Simulation summary

PBE0@PBE predicts that SrAlSiH in #156 (-2.25% equibiaxial strain in (0001), other strain components zero) has a theoretical E_g^dir of 2.526 eV.
PBE+D4 gives wurtzite CdS in P63mc (at 4 GPa) an atomic volume of 23.7 A^3/atom. Experiment gives CdS (P63mc) at ambient pressure a volume of 25.12 Å³/atom (diffraction).
rigid-ion Morse (force field) gives MgZn2O3 (magnesium zinc oxide) in #139 (-2.25% strain applied along the [001] axis) an E_strained − E_unstrained of 4.160 meV/atom and a uniaxial stress (tension positive) of -6.706 GPa.
r2SCAN gives BeCuS2 in P-4m2 a density of states N(E) averaged over approximately E_F ± 0.2 eV of 0.559 states/eV per atom and an average v_F of 2.966 10⁵ m/s.
r2SCAN predicts that Pt2CuAl in P4/mmm (remark: doubtful) has an average v_F of 6.235 10⁵ m/s.
revPBE+D3 gives Pb3SiO8 in Immm (remark: doubtful: it includes the strain energy of another functional's geometry) an alloy formation enthalpy from the P42/mnm parent compounds PbO2 and SiO2 of 138.1 meV/atom.
PBEsol gives ordered CsI0.5Br0.5 in #123 a bulk modulus K of 14 GPa.
PBEsol gives YAlN2 (yttrium aluminum nitride) in #156 (+3% equibiaxial strain in (0001), other strain components zero) an E_strained − E_unstrained of 21.37 meV/atom and a mean in-plane stress σ_∥ (positive = tensile) of 7.819 GPa.
revTPSS predicts that Nb4Fe4SbAs3 in P-43m has an average electron effective mass of 0.29 m₀.
PBEsol gives rock-salt CdO a lattice parameter along the a axis of 4.707 angstrom, a density of 8.178 g/cm^3, an average nearest-neighbor distance of 2.354 angstrom, a shortest Cd–neighbor distance in the first coordination shell of 2.354 angstrom and a d_max from Cd to its first coordination shell of 2.354 angstrom. Measurements on it find a = 4.694 Å (298 K) and a density of 8150 kg/m³ (cubic, 298 K).
PET-MAD-S 1.6 (machine-learned potential) predicts that Ti2MoCN2 in I4/mmm has a Hill shear modulus of 117.9 GPa, a Young's modulus (Voigt–Reuss–Hill average) of 309.1 GPa, a C11 of 459.5 GPa, a C12 of 282.4 GPa, a C13 of 112.0 GPa and a C33 of 535.7 GPa.
GLLB-SC predicts that MgCN2 in #166 ((0001) plane strained biaxially by +1.2%) has an average electron effective mass of 1.09 m₀.
r2SCAN gives bcc V ((001) plane strained biaxially by +1%) (remark: doubtful) a phonon contribution to the basal-plane electrical resistivity at 300 K of 31.62 μΩ·cm, a phonon-limited resistivity along the c axis at 300 K of 30.90 μΩ·cm, a λ of 1.907 and an electronic MFP λ_e (T = 300 K) of 1.310 nm. In the lab, unstrained V (Im-3m) shows a resistivity of 20.4 μΩ cm (300 K), a resistivity of 20.2 μΩ cm (300 K) and an electron–phonon coupling constant of 0.6 (empirical, from tunnelling, Tc and specific heat).
r2SCAN gives intermetallic RhMg in #221 (at the lattice parameters of RhAl) (remark: doubtful) a density of states N(E) averaged over approximately E_F ± 0.2 eV of 0.415 states/eV per atom and an average v_F of 8.344 10⁵ m/s.
LDA gives anti-CdI2-type Ta2C an atomic volume of 13.3 A^3/atom. In the lab, it shows a volume of 13.77 Å³/atom (293 K, diffraction).
PBE predicts that Ni3Si (nickel silicide) in #221 has a ΔH_f of -0.47 eV/atom. Experiment gives it a formation enthalpy of -149 kJ/mol (298 K).
GFN1-xTB (tight binding) predicts that hexagonal graphite (C) ((0001) plane strained biaxially by -1%) has an E_strained − E_unstrained of 8.266 meV/atom and a mean in-plane stress σ_∥ (positive = tensile) of -15.86 GPa.
PBEsol gives hcp Na (remark: doubtful) a lattice parameter along the a axis of 3.681 angstrom, a lattice parameter c of 6.037 angstrom, an average nearest-neighbor distance of 3.681 angstrom and a mean Na–neighbor distance (12 nearest neighbors) of 3.686 angstrom. Measurements on it find a = 3.767, c = 6.154 Å (α, hP2, below 36 K).
revPBE+D3(BJ) predicts that Ga-I has an atomic volume of 19.4 A^3/atom. When it is measured, the volume is 19.47 Å³/atom (diffraction).
r2SCAN gives rock-salt YSb (remark: doubtful) a λ of 0.088 and an electronic MFP λ_e (T = 300 K) of 33.46 nm.
PET-OMat-S (machine-learned potential) gives Ga3BP4 in P-43m a polycrystalline longitudinal elastic wave velocity v_l of 6.562 km/s, an aggregate shear-wave velocity V_S of 3.877 km/s and an elastic Debye temperature θ_D of 485.7 K.
non-SCC DFTB (tight binding) gives β-cristobalite SiO2 in #122 (P = 8 GPa) an atomic volume of 10.4 A^3/atom. As measured, SiO2 (P3121) at ambient pressure has a volume of 12.56 Å³/atom (diffraction).
PET-OMat-S (machine-learned potential) gives Ni3S2 (nickel sulfide) in #155 an atomic volume of 13.4 A^3/atom. Measurements on it find a volume of 13.50 Å³/atom (diffraction).
PBEsol predicts that hcp Y has a bulk resistivity at room temperature of 51.2 μΩ·cm. As measured, it has a resistivity of 59.6 μΩ cm (hcp, 298 K).